{"compound": "LaPdRuSn2", "space_group": "I-4m2, tetragonal", "system": "+0.8% axial strain in the [001] direction", "method": "DFT-PBE", "length of lattice vector a [Å]": 4.444, "length of lattice vector c [Å]": 11.56, "mass density [g/cm3]": 8.490, "mean NN distance [Å]": 2.805, "shortest center-to-vertex distance in the La coordination polyhedron [Å]": 3.467, "maximum distance from La to its first-shell neighbors [Å]": 3.646}
{"compound": "CoZnO2", "space_group": "Cm, monoclinic", "system": "-0.75% (001) biaxial strain", "method": "DFT-PBEsol", "length of lattice vector a [Å]": 5.428, "unit-cell parameter b [Å]": 3.159, "length of lattice vector c [Å]": 5.581, "mass density [g/cm3]": 5.724, "mean NN distance [Å]": 1.923, "shortest center-to-vertex distance in the O coordination polyhedron [Å]": 1.900}
{"compound": "TiTaN2", "space_group": "P-6m2, hexagonal", "system": "at 2 GPa", "method": "DFT (LDA)", "length of lattice vector a [Å]": 2.914, "length of lattice vector c [Å]": 5.268, "mass density [g/cm3]": 11.01, "mean NN distance [Å]": 2.130, "shortest center-to-vertex distance in the Ta coordination polyhedron [Å]": 2.151, "maximum distance from Ta to its first-shell neighbors [Å]": 2.151}
{"compound": "Ta4NiAl11", "space_group": "C222, orthorhombic", "method": "DFT (LDA)", "length of lattice vector a [Å]": 5.322, "unit-cell parameter b [Å]": 8.483, "length of lattice vector c [Å]": 10.66, "mass density [g/cm3]": 7.450, "mean NN distance [Å]": 2.627, "shortest center-to-vertex distance in the Al coordination polyhedron [Å]": 2.550}
{"compound": "Ga3AlN2As2", "space_group": "Cmm2, orthorhombic", "method": "DFT-PBEsol", "length of lattice vector a [Å]": 7.113, "unit-cell parameter b [Å]": 7.187, "length of lattice vector c [Å]": 5.075, "mass density [g/cm3]": 5.300, "mean NN distance [Å]": 2.100, "shortest center-to-vertex distance in the N coordination polyhedron [Å]": 1.957}
{"compound": "BaFe9Ge2", "space_group": "I4_1/amd, tetragonal", "method": "DFT-PBE", "length of lattice vector a [Å]": 10.36, "length of lattice vector c [Å]": 6.418}
{"compound": "rock-salt hafnium(III) nitride", "space_group": "Fm-3m, cubic", "system": "at 10 GPa", "measured": "HfN (B1 (NaCl), Fm-3m) at ambient pressure: a = 4.524 Å; HfN (cubic, Fm-3m) at ambient pressure: density = 13.9 g/cm³", "method": "DFT-PBE", "length of lattice vector a [Å]": 4.491, "mass density [g/cm3]": 14.12, "mean NN distance [Å]": 2.245, "shortest center-to-vertex distance in the Hf coordination polyhedron [Å]": 2.245, "maximum distance from Hf to its first-shell neighbors [Å]": 2.245, "ΔV/V0 [%]": -3.431}
{"compound": "TiPdSi2", "space_group": "Pmc21", "method": "DFT-PBEsol", "length of lattice vector a [Å]": 3.728, "unit-cell parameter b [Å]": 4.766, "length of lattice vector c [Å]": 6.542, "mass density [g/cm3]": 6.013, "mean NN distance [Å]": 2.444, "shortest center-to-vertex distance in the Pd coordination polyhedron [Å]": 2.436}
{"compound": "ordered SnS1.5Se0.5", "space_group": "Cm, monoclinic", "system": "-1.5% (100) biaxial strain", "method": "PBE+D3(BJ)", "length of lattice vector a [Å]": 13.48, "unit-cell parameter b [Å]": 3.660, "length of lattice vector c [Å]": 6.326, "mass density [g/cm3]": 4.969, "mean NN distance [Å]": 2.592, "shortest center-to-vertex distance in the Se coordination polyhedron [Å]": 2.680}
{"compound": "Co3Ni3PdZn", "space_group": "P4mm, tetragonal", "method": "DFT-PBEsol", "length of lattice vector a [Å]": 2.537, "length of lattice vector c [Å]": 14.01, "mass density [g/cm3]": 9.661, "mean NN distance [Å]": 2.466, "shortest center-to-vertex distance in the Co coordination polyhedron [Å]": 2.423, "maximum distance from Co to its first-shell neighbors [Å]": 2.609}
{"compound": "FeCoPtNi", "space_group": "Pmmm, orthorhombic", "method": "DFT-PBEsol", "length of lattice vector a [Å]": 3.584, "unit-cell parameter b [Å]": 3.606, "length of lattice vector c [Å]": 3.685, "mass density [g/cm3]": 12.85, "mean NN distance [Å]": 2.542, "shortest center-to-vertex distance in the Ni coordination polyhedron [Å]": 2.542}
{"compound": "ordered Ta0.5Nb0.5C", "space_group": "P4/mmm, tetragonal", "method": "DFT-r2SCAN", "length of lattice vector a [Å]": 3.164, "length of lattice vector c [Å]": 4.474, "mass density [g/cm3]": 11.04, "mean NN distance [Å]": 2.237, "shortest center-to-vertex distance in the C coordination polyhedron [Å]": 2.237, "maximum distance from C to its first-shell neighbors [Å]": 2.237}
{"compound": "W2O3Se3", "space_group": "Cmm2, orthorhombic", "method": "PBE+D3(BJ)", "length of lattice vector a [Å]": 7.073, "unit-cell parameter b [Å]": 9.462, "length of lattice vector c [Å]": 6.074, "mass density [g/cm3]": 5.331, "mean NN distance [Å]": 2.036, "maximum distance from O to its first-shell neighbors [Å]": 1.903}
{"compound": "Eu3Au8Sn4", "space_group": "P63mc", "method": "PBE+U", "length of lattice vector a [Å]": 9.931, "length of lattice vector c [Å]": 8.337}
{"compound": "GaAlNAs", "space_group": "P3m1, trigonal", "system": "+0.75% axial strain in the [0001] direction", "method": "DFT-PBE", "length of lattice vector a [Å]": 3.552, "length of lattice vector c [Å]": 6.094, "mass density [g/cm3]": 4.629, "mean NN distance [Å]": 2.112, "shortest center-to-vertex distance in the As coordination polyhedron [Å]": 2.350, "maximum distance from As to its first-shell neighbors [Å]": 2.518}
{"compound": "WMoS2Te2", "space_group": "P3m1", "system": "+4.5% biaxial strain in the (0001) plane", "method": "PBE+D3(BJ)", "length of lattice vector a [Å]": 3.468, "length of lattice vector c [Å]": 12.59, "mass density [g/cm3]": 7.584, "mean NN distance [Å]": 2.552, "shortest center-to-vertex distance in the Te coordination polyhedron [Å]": 2.734, "maximum distance from Te to its first-shell neighbors [Å]": 2.739}
{"compound": "Cd5MnSe2Te4", "space_group": "Cm, monoclinic", "method": "DFT-PBE", "length of lattice vector a [Å]": 7.851, "unit-cell parameter b [Å]": 13.64, "length of lattice vector c [Å]": 7.431, "mass density [g/cm3]": 5.362, "mean NN distance [Å]": 2.696, "β (conventional cell) [degrees]": 90.10}
{"compound": "fcc Ir", "space_group": "Fm-3m", "measured": "a = 3.839 Å (fcc, synthetic), density = 22.65 g/cm³ (ccp, 293 K)", "method": "DFT-PBEsol", "length of lattice vector a [Å]": 3.828, "mass density [g/cm3]": 22.75, "mean NN distance [Å]": 2.707}
{"compound": "niobium monophosphide (NbP)", "space_group": "I4_1md, tetragonal", "measured": "a = 3.335, c = 11.379 Å (non-centrosymmetric tetragonal, 300 K, powder XRD), density = 6.5 g/cm³ (tetragonal, 298 K)", "method": "DFT-PBEsol", "length of lattice vector a [Å]": 3.320, "length of lattice vector c [Å]": 11.29, "mass density [g/cm3]": 6.610, "mean NN distance [Å]": 2.519, "shortest center-to-vertex distance in the Nb coordination polyhedron [Å]": 2.519, "maximum distance from Nb to its first-shell neighbors [Å]": 2.525}
{"compound": "Sr2FeSb2O8", "space_group": "C2/m, monoclinic", "method": "PBE+U", "length of lattice vector a [Å]": 12.51, "unit-cell parameter b [Å]": 5.639, "length of lattice vector c [Å]": 7.288, "β (conventional cell) [degrees]": 114.4}
{"compound": "Co3Pd", "space_group": "P-6m2, hexagonal", "method": "DFT-PBEsol", "length of lattice vector a [Å]": 2.568, "length of lattice vector c [Å]": 8.148, "mass density [g/cm3]": 10.10, "mean NN distance [Å]": 2.458}
{"compound": "RuCo2Ni2Si10", "space_group": "R-3m, rhombohedral", "system": "-1% (0001) biaxial strain", "method": "DFT-PBE", "length of lattice vector a [Å]": 3.764, "length of lattice vector c [Å]": 48.56, "mass density [g/cm3]": 5.160, "mean NN distance [Å]": 2.304, "shortest center-to-vertex distance in the Ni coordination polyhedron [Å]": 2.302, "maximum distance from Ni to its first-shell neighbors [Å]": 2.412}
{"compound": "ZnTiCO", "space_group": "R3m, rhombohedral", "system": "+1% (10-10) biaxial strain", "method": "DFT-PBE", "length of lattice vector a [Å]": 3.403, "length of lattice vector c [Å]": 15.39, "mass density [g/cm3]": 4.517, "mean NN distance [Å]": 1.928, "shortest center-to-vertex distance in the O coordination polyhedron [Å]": 2.019, "maximum distance from O to its first-shell neighbors [Å]": 2.028}
{"compound": "Ga2B2N3As", "space_group": "Pmm2, orthorhombic", "system": "at 8 GPa", "method": "rev-vdW-DF2", "length of lattice vector a [Å]": 3.056, "unit-cell parameter b [Å]": 5.879, "length of lattice vector c [Å]": 5.361, "mass density [g/cm3]": 4.793, "mean NN distance [Å]": 1.703, "shortest center-to-vertex distance in the N coordination polyhedron [Å]": 1.472}
{"compound": "TiSiO4", "space_group": "P2", "method": "DFT-PBEsol", "length of lattice vector a [Å]": 5.469, "unit-cell parameter b [Å]": 5.935, "length of lattice vector c [Å]": 9.240, "mass density [g/cm3]": 2.325, "mean NN distance [Å]": 1.673, "β (conventional cell) [degrees]": 91.22}
{"compound": "WHf2SiO8", "space_group": "Pm, monoclinic", "system": "at 1.5 GPa", "method": "DFT-r2SCAN", "length of lattice vector a [Å]": 4.675, "unit-cell parameter b [Å]": 2.986, "length of lattice vector c [Å]": 9.374, "mass density [g/cm3]": 8.845, "mean NN distance [Å]": 1.919, "shortest center-to-vertex distance in the W coordination polyhedron [Å]": 1.942}
{"compound": "TiTaW6", "space_group": "Pmmm, orthorhombic", "system": "-0.8% (001) biaxial strain", "method": "DFT-r2SCAN", "length of lattice vector a [Å]": 3.157, "unit-cell parameter b [Å]": 6.299, "length of lattice vector c [Å]": 6.440, "mass density [g/cm3]": 17.27, "mean NN distance [Å]": 2.739, "shortest center-to-vertex distance in the W coordination polyhedron [Å]": 2.727}
{"compound": "copper(II) sulphide (CuS)", "space_group": "P4_2/mmc, tetragonal", "measured": "CuS (P63/mmc): density = 4.6 g/cm³ (288 to 298 K)", "method": "DFT-PBE", "length of lattice vector a [Å]": 3.500, "length of lattice vector c [Å]": 5.998, "mass density [g/cm3]": 4.320, "mean NN distance [Å]": 2.305, "shortest center-to-vertex distance in the Cu coordination polyhedron [Å]": 2.305, "maximum distance from Cu to its first-shell neighbors [Å]": 2.305}
{"compound": "Cu3Al3N2F6", "space_group": "P-4m2, tetragonal", "system": "at 8 GPa", "method": "DFT-PBE", "length of lattice vector a [Å]": 3.868, "length of lattice vector c [Å]": 9.440, "mass density [g/cm3]": 4.862, "mean NN distance [Å]": 1.936}
{"compound": "IrCo5", "space_group": "Amm2, orthorhombic", "system": "+1% (100) biaxial strain", "method": "DFT-PBE", "length of lattice vector a [Å]": 4.070, "unit-cell parameter b [Å]": 2.603, "length of lattice vector c [Å]": 13.29, "mass density [g/cm3]": 11.49, "mean NN distance [Å]": 2.504, "shortest center-to-vertex distance in the Co coordination polyhedron [Å]": 2.479}
{"compound": "Nb2Mo2CN3", "space_group": "P3m1", "method": "DFT-PBEsol", "length of lattice vector a [Å]": 2.880, "length of lattice vector c [Å]": 11.44, "mass density [g/cm3]": 8.727, "mean NN distance [Å]": 2.165}
{"compound": "MnFePd6", "space_group": "Fm-3m", "method": "DFT-PBEsol", "length of lattice vector a [Å]": 7.690, "mass density [g/cm3]": 10.95, "mean NN distance [Å]": 2.719, "shortest center-to-vertex distance in the Pd coordination polyhedron [Å]": 2.719, "maximum distance from Pd to its first-shell neighbors [Å]": 2.719}